Task: estimate the DFT (PBE) result for ordered In0.5Ga0.5Sb (space group P3m1) (remark: without LO-TO splitting).
Answer: highest zone-center phonon frequency 196 cm⁻¹

Task: estimate the DFT (PBE) result for rock-salt SnSb (space group Fm-3m) (-2% uniaxial strain along [111]).
Answer: volume 29.4 Å³ per atom
As measured, unstrained SnSb (Fm-3m) has a volume of 28.79 Å³/atom (diffraction).

Q: What does PBE+D3(BJ) give for Ti2SiTe6 (space group C2/m)?
A: The lattice constant a is 20.14 Å, the lattice constant b is 3.627 Å, the lattice constant c is 6.311 Å, the density is 6.410 g/cm³, the mean distance to the nearest neighbour is 2.721 Å and the β of the conventional cell is 91.86 °.

Q: What does DFT (PBE) give for GeHf5N8 (space group I-4) (-2.25% biaxial strain in (001), no Poisson relaxation)?
A: The mean electron effective mass is 0.94 electron masses.

Task: estimate the r2SCAN meta-GGA result for HfTa2C3 (space group P-3m1).
Answer: density of states within about 0.2 eV of the Fermi level 0.269 states/eV per atom

Task: estimate the DFT (PBE) result for ReO3-type tungstic oxide (ε_biax = -1% in the (110) plane) (remark: doubtful).
Answer: lowest optical phonon at the zone centre (negative if imaginary) -279.6 cm⁻¹

Task: estimate the DFT (PBE) result for β-Si3N4 (space group P63/m).
Answer: bulk modulus 235 GPa
Experimentally, it has a bulk modulus of 259 GPa (single crystal, from elastic constants measured by Brillouin scattering).

Q: What does DFT (PBE) give for BaFeCoAs2 (space group I-4m2) (ε_biax = +1% in the (001) plane)?
A: The lattice constant a is 3.961 Å, the lattice constant c is 12.77 Å, the density is 6.665 g/cm³, the mean distance to the nearest neighbour is 2.549 Å, the shortest distance from Fe to its first shell of neighbours is 2.332 Å and the longest distance from Fe to its first shell of neighbours is 2.332 Å.